Simulation summary

Formula; Symmetry; Case; expt.; Method; Remark; Volume [Å³ per atom]
Li₂CaMgCl₆; R3; -; -; r2SCAN; -; 21.6
Zr₃VIn₂C₂; P3m1; -; -; r2SCAN; -; 17.1
Li₂BiSbSe₄; P2/m; -; -; MACE-MPA-0 (machine-learned potential); -; 24.1
CdSe (cadmium selenide); P4₂/mnm; -; CdSe (P63mc): volume 28.05 Å³/atom (diffraction); MACE-MPA-0 (machine-learned potential); -; 31.6
Ba4SeTe3; Pmmm; -; -; MACE-MPA-0 (machine-learned potential); -; 42.6
SrPtO₃; P6₃22; -; -; r2SCAN+D3(BJ); -; 15.2
Ga₅AlSb₄As₂; P3m1; -; -; MACE-MPA-0 (machine-learned potential); -; 28.2
TiPdPtIn; F-43m; -; -; r2SCAN+D3(BJ)-ATM+SOC; -; 16.3
In₂Ga₂AlSb₅; I4̄m2; -; -; PET-OMAD-S (machine-learned potential); -; 31.0
Ta5Pt; Cmmm; -; -; r2SCAN; -; 17.4
HfTaSi; Ima2; -; -; PET-OMat-S (machine-learned potential); -; 17.3
CsPS₃; Immm; -; -; HSE06; -; 33.3
CsCuC₂; P4/mmm; -; -; LDA; -; 25.7
TiN; P-6m2; -; TiN (Fm-3m): volume 9.51 Å³/atom (diffraction); TPSS; -; 9.8
dehydroxylated pyrophyllite (Al₂Si₄O₁₁); P1̄; -; volume 13.02 Å³/atom (diffraction); rVV10; -; 13.2
B2 VRu; Pm-3m; -; volume 13.50 Å³/atom (diffraction); PET-OMat-S (machine-learned potential); -; 13.6
MnIn₂S₂Se₂; P1; -; -; HSE06; -; 27.2
Na₂Li₂BaP₂; R3̄m; -; -; SG4; -; 21.8
BiNbO₄ (bismuth niobate); Cmc2₁; -; BiNbO4 (P-1): volume 13.55 Å³/atom (diffraction); AM05; -; 14.1
MgSnCl₆; R3̄; -; -; HSE06; -; 24.3
Ta₂WSnTe₈; P3m1; -; -; rVV10; -; 29.0
La₂Y₂PSbBi₂; P2/m; under biaxial strain of -2.4% in the (100) plane; -; LDA; -; 28.8
TaMo₄; I4/m; -; -; r2SCAN; -; 16.0
Ta₄CP; C2/m; -; -; HISS; -; 15.3
CuNb₂Sb₃; P4̄m2; uniaxial strain ∥ [001]: +1.5%; -; PBEsol; -; 19.4
NiTiAl₂; P3m1; -; -; r2SCAN; -; 14.5
InGaAlSb3; Cm; -; -; PBEsol; -; 30.7
Sn2Ge2S3Se; Cm; -; -; r2SCAN; doubtful: it relaxed to a cell whose proportions differ from the given one's by over 8%; 24.3
BeCu2BrCl3; Cm; -2.4% biaxial strain in the (010) plane; -; HSE06; -; 21.5
TaSnSe2; P-6m2; -2.25% uniaxial strain along [1-100]; -; MACE-MPA-0 (machine-learned potential); -; 23.8
SrAgI₆; P1̄; -; -; PET-OMAD-S (machine-learned potential); -; 41.7
TiPtNi₂; P4/mmm; -; -; HSE06; -; 12.6